Computed values

In₂Ag₂TiZr [P-4m2, no. 115] was studied in DFT (r2SCAN), where its volume equals 21.7 Å³/atom.
Within hybrid DFT (HSE06), AlBNP [Pmm2, no. 25] ((010)-plane biaxial strain: -1%) is found to have a volume of 10.9 Å³/atom.
MnCa₃C₄ [C2/m, no. 12] was studied in DFT-PBEsol, where its volume equals 15.1 Å³/atom.
TaRuCoMg [F-43m] was studied in DFT (r2SCAN), where its volume equals 14.2 Å³/atom.
Mg₂Pb₃Se₂Te₃ [Imm2, no. 44] was studied in PET-MAD-S 1.6 (machine-learned potential), where its volume equals 29.5 Å³/atom.
Ag₂La₂Ba₂SeS₅ [Cm, no. 8] was studied in SevenNet-0 (machine-learned potential), where its volume equals 27.5 Å³/atom.
Within PET-OMat-S (machine-learned potential), Ga₂Ta₄CN [P-3m1, no. 164] is found to have a volume of 14.3 Å³/atom.
VTlBr₆ [C2/m, no. 12] was studied in rev-vdW-DF2, where its volume equals 32.1 Å³/atom.
NbCo3Al2 [P4/mmm] (at 20 GPa) was studied in hybrid DFT (HSE06), where its volume equals 11.0 Å³/atom.
In the lab, CaH2 (Pnma) shows a volume of 12.25 Å³/atom (150 K, diffraction). CaH₂ [Fm-3m, no. 225] was studied in mBEEF, where its volume equals 14.0 Å³/atom.
Within PET-OMAD-S (machine-learned potential), RuNb₂ [P-3m1, no. 164] (under an applied pressure of 6 GPa) is found to have a volume of 15.6 Å³/atom.
Ni₂AuSr₂ [Immm, no. 71] was studied in DFT-PBEsol, where its volume equals 21.0 Å³/atom.
NaKRbP [P6₃mc, no. 186] was studied in SOGGA11 (remark: doubtful: it relaxed to a cell whose proportions differ from the given one's by over 8%), where its volume equals 39.8 Å³/atom.
VWN [P3m1, no. 156] was studied in DFT (r2SCAN), where its volume equals 11.3 Å³/atom.
Within DFT (r2SCAN), HgZn₂PbS₄ [I-42m, no. 121] is found to have a volume of 24.4 Å³/atom.
Within mBEEF, Al₂GaScN₄ [Pmm2, no. 25] is found to have a volume of 11.6 Å³/atom.